orthorhombic LiCuUO4 (Imma)
functional: r2SCAN meta-GGA
formation energy per atom: -2.4 eV per atom

orthorhombic K2Hg3Se4 (Pnma), non-spin-polarized
functional: r2SCAN+rVV10
calculated lowest direct bandgap: 1.59 eV

monoclinic ordered NiGe0.25Si0.75 (Pm)
functional: r2SCAN meta-GGA
formation energy per atom: -0.4 eV per atom

triclinic titanous chloride (TiCl3) (P-1)
functional: rev-vdW-DF2
D_calc: 2.84 g cm⁻³
energy above the convex hull of competing phases: -57 meV/atom
measured: TiCl3 (phase not stated): density 2.66 g/cm³ (298 K, printed as relative density)

tetragonal Cs5GdS4 (P-421c)
functional: GGA-PBE
volume: 51 A^3/atom

Na6PdI8 (I4/mmm)
functional: PBEsol+DMFT at 600 K
magnetic-ion share of the DOS at whichever edge of that gap has the smaller share: 0.0 %

cubic MnZr3N4 (Pm-3m)
functional: r2SCAN meta-GGA
maximum local moment m_max: 4.00 μ_B
net magnetization: 0.00 T
abs(P(E_F)): 0.0 %
ferromagnetic stabilization energy relative to the lowest competing magnetic order: -8.7 meV per magnetic atom

monoclinic LiMnGe2O6 (C2/c)
functional: r2SCAN meta-GGA
D_calc: 4.71 g cm⁻³
energy above the convex hull of competing phases: 23 meV/atom
E_coh per atom: 4.92 eV per atom

orthorhombic Ba4CrO5 (Cmcm)
functional: r2SCAN+U+rVV10
D_calc: 5.86 g cm⁻³
energy above the convex hull of competing phases: 33 meV/atom

RbTlSe (Pnma)
functional: r2SCAN+rVV10
formation energy per atom: -0.9 eV per atom

AuInO2 (P63/mmc)
functional: r2SCAN meta-GGA
net magnetization: 0.0 μB per atom

cubic LiRu2O4 (Fd-3m), double counting: following, kelvin: 600
functional: PBEsol+DMFT at 600 K, paramagnetic
E_g (DMFT, paramagnetic): 0.0 eV
DMFT quasiparticle mass enhancement m*/m_b: 2.6
DMFT Sommerfeld coefficient C_el/T per formula unit: 79.6 mJ/(mol K²)
largest screened local moment along one axis from paramagnetic DMFT: 1.0 μ_B
maximum DMFT instantaneous local moment √⟨m_z²⟩: 1.68 μ_B

Al2S3 (P3m1)
functional: r2SCAN meta-GGA
formation energy per atom: -1.2 eV per atom
measured: Al2S3 (P61): formation enthalpy -172.9 kcal/mol (298 K, combustion microbomb calorimetry)

VRh (Pm-3m)
functional: r2SCAN meta-GGA
net magnetization: 1.0 μB per atom

A15 Zr3Au (Pm-3n)
functional: r2SCAN meta-GGA
volume: 21 A^3/atom
measured: volume 20.64 Å³/atom (diffraction)

trigonal Li2TmMg6 (P-31m)
functional: r2SCAN meta-GGA
remark: 4f moments left out; the magnetic order is undecided
maximum local moment m_max: 0.08 μ_B
net magnetization: 0.01 T
abs(P(E_F)): 6 %
ferromagnetic stabilization energy relative to the lowest competing magnetic order: 1 meV per magnetic atom

tetragonal Hf2Ga (I4/mcm)
functional: r2SCAN meta-GGA
D_calc: 12.06 g cm⁻³
energy above the convex hull of competing phases: -9 meV/atom
E_coh per atom: 5.65 eV per atom
N(E_F): 0.83 per eV per atom

monoclinic Li2Fe2Sb3O12 (P2)
functional: r2SCAN meta-GGA
remark: the magnetic order is undecided
maximum local moment m_max: 3.76 μ_B
net magnetization: 0.06 T
ferromagnetic stabilization energy relative to the lowest competing magnetic order: -138 meV per magnetic atom

orthorhombic Cs2HfP2 (Ibam)
functional: r2SCAN+rVV10
volume: 37 A^3/atom

triclinic Cs3CoF6 (P-1)
functional: r2SCAN+U
formation energy per atom: -2.7 eV per atom

tetragonal BaAl2Te4 (P4/nbm)
functional: the study of doping limits (r2SCAN, against HSE06's band edges)
E_pin(p-type) − E_VBM: 0.07 eV
depth of the n-type pinning level below the bottom of the conduction band: -0.06 eV

LaY2In3 (P-3m1)
functional: GGA-PBE
bulk elastic modulus: 54 GPa

tetragonal Ta10W6PdSe2 (I4/mmm)
functional: r2SCAN meta-GGA
formation energy per atom: -0.2 eV per atom

BiGeTaO6 (P-421m)
functional: r2SCAN+rVV10
D_calc: 8.44 g cm⁻³
energy above the convex hull of competing phases: 147 meV/atom
E_coh per atom: 5.70 eV per atom

tetragonal CaIr4Zn2As2 (I4/mmm)
functional: r2SCAN meta-GGA
formation energy per atom: -0.5 eV per atom

Tl2AgGaF6 (Fm-3m)
functional: r2SCAN+rVV10
D_calc: 7.47 g cm⁻³
E_coh per atom: 3.87 eV per atom

orthorhombic VMn6Ge6 (Immm)
functional: r2SCAN meta-GGA
D_calc: 7.47 g cm⁻³
energy above the convex hull of competing phases: 82 meV/atom
E_coh per atom: 3.75 eV per atom
N(E_F): 0.50 per eV per atom

cubic Rb6NaO2I (Fm-3m)
functional: r2SCAN+rVV10
net magnetization: 0.0 μB per atom

rhombohedral Ba2Si2O5Cl2 (R32)
functional: optB86b-vdW
volume: 19 A^3/atom

CoMnCrO4 (Imma)
functional: r2SCAN+U
formation energy per atom: -2.0 eV per atom

BaMgCl4 (I41/a)
functional: HSE06 hybrid DFT
calculated lowest direct bandgap: 6.77 eV

orthorhombic Cs2Cd3Pb (Pmma)
functional: r2SCAN meta-GGA
net magnetization: 0.0 μB per atom